formula, symmetry, experiment, method, result
W2Ti3B10, #166, -, GGA-PBE, E_f -0.78 eV atom⁻¹
double perovskite IrFeCa2O6, -, -, r²SCAN, maximum on-site magnetic moment 3.46 μ_B; magnetization 0.00 T; absolute DOS spin polarization at EF 0.0 %; E(lowest non-FM order) − E(FM) -21.7 meV per magnetic atom
samarium oxide chloride, #129, volume = 17.76 Å³/atom (diffraction), GGA-PBE, cell volume per atom 18.2 A^3/atom
CuNi7CoCa3, #8, -, r²SCAN, E_f -0.07 eV atom⁻¹
ScFeCs2O4, #216, -, r²SCAN+U, E_f -2.32 eV atom⁻¹
chalcopyrite-type CuPN2, -, -, "PBEsol, Reuss's bound at 300 K", Reuss lower bound on the bulk modulus at T = 300 K from GGA-PBEsol 214.9 GPa
Al2BiAs, I-42d, -, r²SCAN+rVV10, density 5.23 g/cc; signed distance to the hull of all other phases (positive above) 44 meV per atom; energy of cohesion 3.53 eV atom⁻¹
UScTc2, R-3m, -, r²SCAN, density 10.57 g/cc; signed distance to the hull of all other phases (positive above) 9 meV per atom; energy of cohesion 5.77 eV atom⁻¹; DOS at EF 0.67 per eV per atom
Sn3CuZr5, #193, -, r²SCAN, negative of the reaction energy for H2 uptake 1.34 eV per molecule; first-step H2 uptake by mass 0.13 %
AuNa2RbSi4, #59, -, r²SCAN+rVV10, magnetic moment per atom 0.00 Bohr magnetons per atom
FeRbS2, #15, -, r²SCAN, cell volume per atom 27.1 A^3/atom
Sc2Na3F9, #155, -, r²SCAN, density 2.16 g/cc; signed distance to the hull of all other phases (positive above) 110 meV per atom; energy of cohesion 5.00 eV atom⁻¹
Al2Sr, #141, -, r²SCAN, cell volume per atom 27.5 A^3/atom
calcium disulfate, #4, -, GGA-PBE, magnetic moment per atom 0.00 Bohr magnetons per atom
AgRb3C4, #166, -, r²SCAN, density 3.06 g/cc; signed distance to the hull of all other phases (positive above) 296 meV per atom; energy of cohesion 4.18 eV atom⁻¹
Cu2WO4, P2/c, Cu2WO4 (P1): volume = 12.58 Å³/atom (diffraction), r²SCAN+rVV10, cell volume per atom 12.1 A^3/atom